Calculated properties

| Crystal | Symmetry | System | Method | Remark | Result | experimental value |
|---|---|---|---|---|---|---|
| LaMn2Li3 | P6/mmm, hexagonal | +2.4% uniaxial strain along [1-100], other dimensions held | PBEsol | - | near-Fermi-level density of states (DOS, window half-width ≈ 0.4 eV) 0.819 states/eV per atom; maximum local spin moment 3.393 Bohr magnetons; strain energy 1.852 meV atom⁻¹; stress along the uniaxial loading direction (positive for tension) 1.310 GPa | - |
| Ca4Mn5P5 | Amm2, orthorhombic | - | PBE | - | V/N 18.3 Å^3/atom | - |
| HfSTe | - | sheet | PBE | doubtful | work function φ 4.58 eV | - |
| NbW2Mo | Pmmm, orthorhombic | - | RPBE | - | near-Fermi-level density of states (DOS, window half-width ≈ 0.2 eV) 0.428 states/eV per atom; ⟨v_F⟩ 7.370 10⁵ m/s | - |
| NbSeS | - | sheet, on the lattice of MoSeS | GFN1-xTB (tight binding) | - | near-Fermi-level density of states (DOS, window half-width ≈ 0.2 eV) 1.550 states/eV per atom | - |
| rutile SnO2 | - | +3% uniaxial strain along [001] | PBEsol | - | V/N 12.3 Å^3/atom | unstrained SnO2 (P42/mnm): volume 11.92 Å³/atom (diffraction) |
| B2 TlCl | - | - | PBEsol | - | calculated energy gap 1.80 eV | band gap 3.25 eV (CsCl structure, 4.2 K, indirect, X6+ to R6-) |
| InGa2AlAs4 | P-4m2, tetragonal | - | PBEsol | - | minimum optical phonon frequency ω_min at the Γ point (imaginary modes negative) 51.34 cm-1 | - |